Ta2O5 (Cmmm), +2% biaxial strain in the (001) plane, other dimensions held | DFT (r2SCAN) | computed direct band gap 3.318 eV; vs expt.: unstrained Ta2O5 (Amm2): band gap 4.0 eV (powder, diffuse reflectance)
Mg2SiGeBi4 (I-4), lattice parameters set to Mg2SiGeSb4 values | DFT-PBEsol | computed energy gap 0.00 eV
CsRbK2Cd4As4 (C2/m), +2.4% strain along the [001] axis, no transverse cell relaxation | DFT (LDA) | computed energy gap 0.00 eV
Mg3Pt2Ag (P4/mmm) | AM05 | cell volume per atom 16.1 Å3/atom
La4Sc4SeS (C2/m), lattice parameters set to La4Al4SeS values | r²SCAN+rVV10 | density of states within about 0.2 eV of the Fermi energy 1.192 states/eV per atom
Ba2CuAgGe6 (Amm2) | DFT (LDA) | ΔHf -0.42 eV per atom
AuBeAs (P63mc) | DFT (r2SCAN) | density of states within about 0.2 eV of the Fermi energy 0.076 states/eV per atom
Be3CdSeTe3 (R3m) | r²SCAN+rVV10 | cell volume per atom 23.8 Å3/atom
NbZr3C2N2 (Cmmm), lattice parameters set to HfZr3C2N2 values | BEEF-vdW | density of states within about 0.2 eV of the Fermi energy 0.344 states/eV per atom
MnFeSn2 (Fm-3m) | DFT (r2SCAN) | softest optical mode frequency at q = 0 (negative if unstable) -46.05 1/cm
Tl4Cu3AgS4 (I-42m) | r²SCAN+rVV10 | cell volume per atom 21.1 Å3/atom
Li2RaGeSe4 (I-42m), +1.6% biaxial strain in the (001) plane, other dimensions held | DFT (r2SCAN) | softest optical mode frequency at q = 0 (negative if unstable) 56.25 1/cm